Simulation summary

Be (beryllium) (P6₃/mmc, No. 194) by r2SCAN+rVV10 => mean atomic volume 7.9 Å^3/atom; vs experiment: volume 8.11 Å³/atom (diffraction)
TaSbO₅ (Pm, No. 6), under biaxial strain of -0.8% in the (100) plane by LDA => mean atomic volume 13.4 Å^3/atom